Formula  Symmetry  Case  Functional  Remark  Result  lab value
AsB$_{2}$Sb  R3m, rhombohedral  -  GGA-PBEsol  -  theoretical maximum gap around the Fermi energy 0.596 eV; theoretical ε(lowest unoccupied) − ε(highest occupied) 0.596 eV  -
copper oxide Cu$_{2}$O  Pn$\bar{3}$m, cubic  (1 1 1) face, d$_{slab}$ = 9.7 Å  r²SCAN  -  valence band maximum below the vacuum level 4.85 eV  ionisation energy 5.78 eV ((111) face, 90 K, 6 eV laser photoemission)
gadolinium antimonide GdSb  Fm$\bar{3}$m, cubic  (0 0 1) face, d$_{slab}$ = 9.2 Å  LDA  -  total magnetic moment per atom 3.49 μB/atom  -
CsCl-type AlRu  -  -  GGA-PBE  -  formation energy -0.64 eV atom⁻¹  formation enthalpy -124.1 kJ/mol (powder, direct synthesis calorimetry)
barium calcium tin oxide BaCaSn$_{2}$O$_{6}$  Fm$\bar{3}$m, cubic  -  vdW-DF2  doubtful: the cell and its end members may not have kept one structure  E$_{mix}$ (ref. BaSnO$_{3}$ and CaSnO$_{3}$, both Pm$\bar{3}$m) 13.57 meV atom⁻¹  -
AlBP2  P-4m2  Si substituting for P, 1 in 16  mBJ  -  max. atomic spin moment m$_{s}$ 0.170 μB  -
ordered W$_{0.5}$Mo$_{0.5}$  Cmmm, orthorhombic  (0 1 0) face, d$_{slab}$ = 8.9 Å  GGA-PBEsol  -  surface energy 3.33 J/m²  -
TaWN2  Pmm2  -  TPSS  -  D(E) averaged from about 0.4 eV below to about 0.4 eV above E$_{F}$ 0.391 states/eV per atom  -